compound & symmetry & system & method & remark & result & experimental value \\
\hline
HfTiCu2Ge2 & I4mm, No. 107 & +1.2% equibiaxial strain in (110) & SevenNet-0 (machine-learned potential) & - & volume 16 Å³ per atom & - \\
CdZnW2O8 & P2 & +2.4% uniaxial strain along [100] & PBEsol & - & longest distance from Zn to its first shell of neighbours 2.316 Å; mean transverse strain -0.818 % & - \\
rutile vanadium(IV) oxide & - & - & MACE-MPA-0 (machine-learned potential) & without LO-TO splitting & highest zone-center phonon 704 cm⁻¹ & VO2 (low-temperature phase, P21/c): highest zone-centre phonon 710 cm⁻¹ (infrared-active, E perpendicular to a_m, infrared spectroscopy) \\
Y2NBr3 & Ibam, No. 72 & - & r2SCAN & - & theoretical smallest direct gap 3.506 eV & - \\
ScB7N8 & Imm2, No. 44 & - & LDA & - & density of states within about 0.4 eV of the Fermi level 0.088 states/eV per atom & - \\
WZ gallium monoarsenide & - & - & B3LYP & - & theoretical band gap 1.7 eV & GaAs (zincblende, F-43m): band gap 1.43 eV \\
AlBN2 & P-6m2, No. 187 & - & LDA & - & volume 11 Å³ per atom & - \\
ZrAl & P4/mmm & +1.6% uniaxial strain along [001], other dimensions held & PBEsol & - & density of states within about 0.2 eV of the Fermi level 0.757 states/eV per atom; mean Fermi velocity 4.872 10⁵ m/s; energy relative to the unstrained cell 2.080 meV/atom; uniaxial stress, positive in tension 2.397 GPa & - \\
Ti2RuAl & P4/mmm, No. 123 & - & PET-OMat-S (machine-learned potential) & - & formation energy -0.5 eV per atom & - \\
ZrVS4 & P-6m2 & -0.5% biaxial strain in the (0001) plane & LDA & - & theoretical band gap 0.0 eV & - \\
AgCu & P4/mmm & +1.5% uniaxial strain along [001] & r2SCAN & - & density of states within about 0.2 eV of the Fermi level 0.274 states/eV per atom; mean Fermi velocity 10.47 10⁵ m/s & - \\
CuSiO3 (copper(II) metasilicate) & Pmn21, No. 31 & pressure: 2 GPa & r2SCAN & - & volume 12 Å³ per atom & CuSiO3 (R-3) at ambient pressure: volume 15.50 Å³/atom (diffraction) \\
PtCu3Sn4 & P2/m, No. 10 & -2% equibiaxial strain in (010) & PET-OMat-S (machine-learned potential) & - & energy relative to the unstrained cell 5.911 meV/atom; mean in-plane stress, positive in tension -2.489 GPa & - \\
MgCdZn3S5 & R3m, No. 160 & - & PBE & - & electron effective mass 0.17 electron masses & - \\
CdMnAsCl & R3m & +2% biaxial strain in the (10-10) plane & PBE & not the ground state & lattice constant a 4.203 Å; lattice constant c 21.58 Å; density 4.104 g/cm³; mean distance to the nearest neighbour 2.548 Å; shortest distance from Mn to its first shell of neighbours 2.510 Å; longest distance from Mn to its first shell of neighbours 2.584 Å & - \\
In2Ge2O7 (indium digermanate) & Fd-3m, No. 227 & pressure: 6 GPa & r²SCAN+D3(BJ) & - & theoretical smallest direct gap 2.397 eV & In2Ge2O7 (C2/m) at ambient pressure: band gap 4.43 eV \\
rock-salt stannous telluride & - & - & B3PW91 & - & theoretical smallest direct gap 0.309 eV & band gap 0.18 eV (NaCl type, 300 K) \\
Cd3Mg3SSe5 & P3m1, No. 156 & - & MACE-MPA-0+D3(BJ) (machine-learned potential) & - & elastic constant C44 11.94 GPa; Poisson's ratio (Hill average) 0.369; longitudinal speed of sound in a polycrystal 3.892 km/s; transverse speed of sound in a polycrystal 1.775 km/s; elastic Debye temperature 198.8 K & - \\
SiSn & P3m1 & +2% biaxial strain in the (11-20) plane & GFN1-xTB (tight binding) & - & volume 28 Å³ per atom & - \\
ScB2P3 & Cmcm, No. 63 & - & rev-vdW-DF2 & doubtful & density of states within about 0.4 eV of the Fermi level 0.442 states/eV per atom & - \\
Cd3Y2In3 & P-6m2, No. 187 & - & PBEsol & - & density of states within about 0.2 eV of the Fermi level 0.551 states/eV per atom & - \\
Mg3Cd2O5 & Immm, No. 71 & - & HSE06 & - & theoretical band gap 2.7 eV & - \\
Cs2Ba2Cl5Br & Cmmm & - & AM05 & - & theoretical smallest direct gap 4.669 eV & - \\
In4P2AsSb & R3m, No. 160 & +0.8% equibiaxial strain in (0001) & PBE+D3 & - & volume 30 Å³ per atom & - \\
PbSi6C7 & R3m, No. 160 & -1% equibiaxial strain in (0001) & PBEsol & - & lattice constant a 3.131 Å; lattice constant c 55.00 Å; density 4.904 g/cm³; mean distance to the nearest neighbour 1.897 Å; shortest distance from Si to its first shell of neighbours 1.830 Å; longest distance from Si to its first shell of neighbours 1.913 Å & - \\
TaNbTe8 & P422, No. 89 & - & PBEsol & - & shear modulus (Hill average) 21.10 GPa; Young's modulus (Hill average) 53.61 GPa; elastic constant C11 86.22 GPa; elastic constant C12 20.07 GPa; elastic constant C13 12.84 GPa; elastic constant C33 86.33 GPa & - \\
Ni2GeSi & Pmc21 & - & SevenNet-0 (machine-learned potential) & without LO-TO splitting & highest zone-center phonon 336 cm⁻¹ & - \\
Li2InSi & P63/mmc, No. 194 & pressure: 2 GPa & PBE & - & density of states within about 0.2 eV of the Fermi level 0.474 states/eV per atom & - \\
Ga4ScAlN6 & Cm, No. 8 & -1.2% [001] uniaxial strain & PET-MAD-S 1.6 (machine-learned potential) & - & volume 12 Å³ per atom & - \\
BaScGeH & P3m1, No. 156 & same cell size and shape as BaAlGeH & r2SCAN & - & theoretical band gap 1.2 eV & - \\
WReS2Se2 & P-6m2, No. 187 & pressure: 6 GPa & PBE+D3(BJ) & - & volume 17 Å³ per atom & - \\
Ti2HgC2 & P4mm, No. 99 & +1.5% [110] uniaxial strain & LDA & - & density of states within about 0.2 eV of the Fermi level 0.317 states/eV per atom & - \\